First-principles data

Hg3CdS2Te2 (No. 160), uniaxial strain ε = -1% along [1-100]
functional: PBEsol
strain energy E_s: 0.272 meV per atom
stress along the uniaxial loading direction (positive for tension): -0.326 GPa

H2InCl5 (No. 1)
functional: r²SCAN+D3(BJ)
formation enthalpy: -0.93 eV/atom

AlGa4P5 (No. 119), pressurized to 6 GPa
functional: mBJ
strong optical absorption onset E_onset at 10 μm⁻¹: 3.823 eV
spectral reflectance at 589 nm: 24.84 %
589 nm refractive index: 2.987
imaginary part of the refractive index at 589 nm: 0.000
imaginary part of the refractive index at 193 nm: 3.001

Cu3AgNi2 (No. 123)
functional: PET-OMat-S (machine-learned potential)
formation enthalpy: 0.08 eV/atom

fct PtCo
functional: LDA
volume: 12.6 Å³/atom
expt.: volume = 13.34 Å³/atom (diffraction)

MnHfSe4 (No. 12)
functional: LDA
magnetic moment: 0.49 Bohr magnetons per atom

Ti3TaC2Ge2 (No. 25), uniaxial strain ε = -1.6% along [001]
functional: PBEsol
spectral reflectance at 589 nm: 50.19 %
589 nm refractive index: 3.812
imaginary part of the refractive index at 589 nm: 2.730
193 nm refractive index: 1.611
imaginary part of the refractive index at 193 nm: 2.552

MnFe2Si (Fm-3m), +1.5% biaxial strain in the (001) plane
functional: r²SCAN
remark: doubtful: the run may have ended in a false, metastable or unconverged electronic or spin state
electronic density of states near the Fermi level (within about 0.2 eV): 0.932 states/eV per atom
Fermi velocity averaged over the Fermi surface: 2.522 10⁵ m/s
spin polarization near the Fermi level: -20.42 %
highest spin magnetic moment among all atomic sites: 2.226 μB
mean biaxial stress (tension positive): -0.234 GPa